Calculations on CoGe4Ni7Si4 (Pm) (+2% biaxial strain in the (010) plane, other dimensions held) with r2SCAN yield a mean density of states in a window of roughly ±0.4 eV centred on EF of 0.305 states/eV per atom, a strain energy per atom of 9.942 meV per atom and an average in-plane stress (tensile positive) of 6.184 GPa. Calculations on Pb8Se7Te (C2/m) (+2% biaxial strain in the (100) plane, other dimensions held) with MACE-MPA-0 (machine-learned potential) yield a strain energy per atom of 7.035 meV per atom and an average in-plane stress (tensile positive) of 1.758 GPa. Calculations on ordered Ni3Ge0.5Si0.5 (P4/mmm) with PET-OMat-S (machine-learned potential) yield a V/N of 11.0 A^3/atom. Calculations on Ge2S6ScTa (Fm-3m) with PBEsol (remark: doubtful: it includes the strain energy of another functional's geometry) yield a formation energy from the elements of -0.38 eV/atom. Calculations on ordered In0.75Ga0.25 (Cmmm) (-1.5% biaxial strain in the (100) plane) with PBEsol yield a V/N of 23.1 A^3/atom. With GW (G0W0 from PBEsol), we obtain for AlGaO3 (Cm) (-3% biaxial strain in the (001) plane) a calculated electronic band gap of 5.35 eV. Experimentally, AlGaO3 (alloy, R-3c) has a band gap of 6.45 eV (film, XPS energy-loss onset). With PBE, we obtain for Hf2NbO6 (P-3m1) (-3.6% uniaxial strain along [0001]) an a-axis length of 3.614 Å, a lattice constant c of 8.478 Å, a mass per unit volume of 9.451 g cm⁻³, an average distance from each atom to its closest neighbor of 2.148 Å, a shortest Hf–X distance (X in the first shell) of 2.153 Å and a maximum first-shell Hf–neighbour separation r_max of 2.201 Å. Calculations on MoSeTe (P3m1) (+1.5% biaxial strain in the (0001) plane) with rev-vdW-DF2 yield an a-axis length of 3.475 Å, a lattice constant c of 26.95 Å, a mass per unit volume of 7.132 g cm⁻³, an average distance from each atom to its closest neighbor of 2.637 Å, a shortest Te–X distance (X in the first shell) of 2.725 Å and a maximum first-shell Te–neighbour separation r_max of 2.737 Å. With PET-OMat-S (machine-learned potential), we obtain for Si4TaTi2V (Pmmm) (+1.2% uniaxial strain along [100]) a strain energy per atom of 0.916 meV per atom and a uniaxial stress (+ tensile, − compressive) of 1.678 GPa. Calculations on Pd2RuNiGe2 (P-6m2) with PBEsol yield a mean density of states in a window of roughly ±0.2 eV centred on EF of 0.558 states/eV per atom. With optB88-vdW, we obtain for Al2CaLaO6 (Fm-3m) a mean density of states in a window of roughly ±0.2 eV centred on EF of 0.500 states/eV per atom. Calculations on zincblende CdTe (F-43m) with PET-OMat-S (machine-learned potential) yield a V/N of 36.4 A^3/atom. In experiments on it, the volume is 34.01 Å³/atom (diffraction). Calculations on ordered AlP0.5As0.5 (P-4m2) with PBE+D3(BJ) (remark: doubtful: it includes the strain energy of another functional's geometry) yield a formation energy from the elements of -0.49 eV/atom. Calculations on HfTi3O8 (Cmmm) (+1.5% biaxial strain in the (100) plane) with GFN1-xTB (tight binding) (remark: doubtful) yield an effective mass of electrons of 1.50 m_e. Calculations on MoSSe (P-6m2) (+0.8% biaxial strain in the (0001) plane) with PBE+D3(BJ) (remark: without LO-TO splitting) yield a highest phonon wavenumber at q = 0 (without LO–TO splitting) of 451 1/cm. Experiment gives MoSSe (Janus 2H-type monolayer, P3m1) a highest zone-centre phonon of 441 cm⁻¹ (monolayer, 298 K, Raman). With PBE+D3(BJ), we obtain for ordered Al2Se1.5Te1.5 (P2/m) (-0.5% biaxial strain in the (001) plane) a calculated electronic band gap of 0.00 eV.